Computed values

crystal	space group	system	theory	remark	result	experimental value
Ta5RuGe2	P-4m2	on the lattice of V5RuGe2	r²SCAN	-	mean nearest-neighbor separation 2.427 Å; mean Ta-site bond distance (CN = 14) 2.745 Å	-
orthorhombic Al2SiO5	No. 63	-	HSE	-	V/N 9 Å^3/atom	Al2SiO5 (P-1): volume 9.19 Å³/atom (diffraction)
rhombohedral COTe	No. 160	uniaxially strained by +1% along [11-20]	HSE06+D3	doubtful: the differences between the cells may be largely numerical noise or rounding; without LO-TO splitting	highest Γ-point phonon frequency 2033 cm-1	-
orthorhombic GeH3Cl (germyl chloride)	No. 36	at 1 gigapascals	r2SCAN+D3(BJ)	doubtful	harmonic average of the effective mass of holes over crystal directions 1.193 m_e	-
cubic MnCrTa2	No. 225	-	r²SCAN	-	V/N 14 Å^3/atom	-
monoclinic Sn2NbTe3SSe2	No. 8	-	r2SCAN+D3(BJ)	-	V/N 29 Å^3/atom	-
monoclinic ordered Ta0.5Nb0.5C	No. 12	C2/m site ordering	GGA-PBEsol	-	ΔE_f -0.7 eV atom⁻¹	-
trigonal Al4Ga2P5As	No. 156	-	GGA-PBEsol	-	ΔE_f -0.5 eV atom⁻¹	-
Au5Ge	R32	-	optB88-vdW	-	electronic density of states near the Fermi level (within about 0.2 eV) 0.304 states/eV per atom	-
UNi2Ge2	I4/mmm	-	r2SCAN+SOC	-	electronic density of states near the Fermi level (within about 0.4 eV) 0.962 states/eV per atom; largest on-site spin moment 2.216 μ_B; maximum absolute site-resolved orbital moment m_orb 1.533 μ_B	-
GeSiC2	R3m	-	r2SCAN+rVV10	-	ΔE_f 0.6 eV atom⁻¹	-
cubic Fe13Ge3	No. 221	+1.5% equibiaxial strain in (001)	r²SCAN	-	magnetic moment per atom 2.1 μ_B/atom	-